* ordered CdS0.5Se0.25Te0.25 (P3m1, no. 156), shear strain of +1.2% between the [0001] and [1-100] directions: MACE-MPA-0 (machine-learned potential) strain energy per atom 0.160 meV per atom, shear stress component 0.143 GPa
* ordered Hf0.5Ti0.5Si0.5Ge0.5 (Pmm2, no. 25), under an applied pressure of 6 GPa: MACE-MPA-0 (machine-learned potential) average volume per atom 16 Å3/atom
* Ir2CoPtAl4 (Cmmm, no. 65): MACE-MPA-0 (machine-learned potential) frequency of the lowest Γ-point optical mode (negative values denote imaginary frequencies) 85.23 1/cm
* beta-PbO2 (P42/mnm, no. 136): DFT-PBEsol (remark: without LO-TO splitting) ω_max(Γ) 613 1/cm [measured: highest zone-centre phonon = 653 cm⁻¹ (Raman)]
* Li3Ga (Fm-3m, no. 225): WC calculated band gap E_g 0.0 eV
* Ag11CuSn4 (Fmm2, no. 42), +3% isotropic strain within the (010) plane: DFT-PBE average volume per atom 20 Å3/atom
* GeF2 (P212121, no. 19): DFT (LDA) calculated minimum vertical band gap 4.235 eV
* BaCuTiO4 (I4mm, no. 107), under an applied pressure of 6 GPa: DFT-PBEsol relative volume change -3.655 %